Computed values

When MoO3 (Pnma) is measured, a = 13.856, b = 3.698, c = 3.962 Å (diffraction, on the paper's own axes) and the density is 4.692 g/cm³ (orthorhombic). When alpha-molybdenum(VI) oxide is calculated with rVV10, the a is 14.11 angstrom, the unit-cell parameter b is 3.716 angstrom, the unit-cell edge length c is 3.944 angstrom, the density is 4.625 g/cm^3, the average nearest-neighbour interatomic distance is 1.778 angstrom and the minimum nearest-neighbour distance for Mo is 1.692 angstrom.

We ran r2SCAN on CoCu₂Ni₂ (space group R3m) and found that its a is 2.477 angstrom, its unit-cell edge length c is 30.81 angstrom, its density is 9.236 g/cm^3, its average nearest-neighbour interatomic distance is 2.466 angstrom, its shortest Cu–X distance (X in the first shell) is 2.477 angstrom and its longest Cu–neighbour distance in the first coordination sphere is 2.548 angstrom.